DFT results

r2SCAN+D3(BJ) run on hafnium niobium telluride (Hf2NbTe2) (I4/mmm, #139) finished: atomic volume = 23.9 Å³/atom
r2SCAN run on CuPSe (Pmn21) finished: atomic volume = 17.7 Å³/atom
r2SCAN run on lithium barium indium antimonide (LiBaInSb2) (I-4m2, #119) finished: atomic volume = 30.3 Å³/atom
r2SCAN+D3(BJ) run on SiF4 (I-43m, #217), at 6 GPa finished: atomic volume = 11.7 Å³/atom
PBEsol run on intermetallic BaSrZn (F-43m, #216) finished: atomic volume = 40.4 Å³/atom
r2SCAN run on lithium aluminum sulfide (LiAlS2) (I-42d, #122) finished: atomic volume = 19.8 Å³/atom
PBEsol run on Sr2InO4 (I4/mmm) finished: atomic volume = 15.2 Å³/atom
TM run on B33 NiTi (Cmcm), -1.5% biaxial strain in the (001) plane finished: atomic volume = 13.2 Å³/atom; vs expt.: unstrained NiTi (P21/m): volume = 13.73 Å³/atom (diffraction)
vdW-DF2 run on Ga3In2Bi5 (I-4m2) finished: atomic volume = 40.0 Å³/atom
SOGGA run on KAgCaSeS (P-1, #2) finished: atomic volume = 29.0 Å³/atom
optB86b-vdW run on Na2AcLuSe4 (P2/m) finished: atomic volume = 27.3 Å³/atom
HSE06 run on In2Al3As3Bi2 (R3m) finished: atomic volume = 28.5 Å³/atom
MACE-MPA-0 (machine-learned potential) run on intermetallic Zr3Mg2 (R-3m, #166) finished: atomic volume = 22.3 Å³/atom
r2SCAN run on intermetallic Ta2Pd (P4/nmm, #129), at 2 GPa finished: atomic volume = 16.8 Å³/atom
SevenNet-l3i5 (machine-learned potential) run on Ca2SnGeTe4 (P2/m) finished: atomic volume = 32.0 Å³/atom
LDA run on MgZnSSe (P6_3mc, #186), at 4 GPa finished: atomic volume = 20.6 Å³/atom
LDA run on Ge3S2Se4 (P-3m1, #164) finished: atomic volume = 20.6 Å³/atom
SevenNet-l3i5 (machine-learned potential) run on hafnium oxide (HfO2) (C2/m, #12) finished: atomic volume = 14.7 Å³/atom; vs expt.: HfO2 (P21/c): volume = 11.53 Å³/atom (diffraction)
OFR2 run on rutile SnO2 (P42/mnm), +1.5% biaxial strain in the (100) plane finished: atomic volume = 12.3 Å³/atom; vs expt.: unstrained SnO2 (P42/mnm): volume = 11.91 Å³/atom (diffraction)
OFR2 run on barium sulfide (BaS3) (Aea2, #41) finished: atomic volume = 27.3 Å³/atom; vs expt.: BaS3 (P21212): volume = 24.16 Å³/atom (diffraction)
PBEsol run on intermetallic CaZnSn (F-43m, #216) finished: atomic volume = 23.9 Å³/atom; vs expt.: CaZnSn (P63mc): volume = 23.86 Å³/atom (diffraction)
r2SCAN run on indium tin fluoride (InSnF5) (Immm, #71), +1.5% biaxial strain in the (001) plane finished: atomic volume = 21.1 Å³/atom
SevenNet-0 (machine-learned potential) run on Ag3HfF7 (Cm) finished: atomic volume = 15.8 Å³/atom
r2SCAN+rVV10 run on ZrWS3Se (P3m1, #156) finished: atomic volume = 20.9 Å³/atom